Zn2(HPO3)2·5H2O (P-1): calculated and measured properties

### Volume
| source | value | notes |
|---|---|---|
| r2SCAN | 9.86 Å³/atom | calculated |
| measured | 10.13 Å³/atom | diffraction |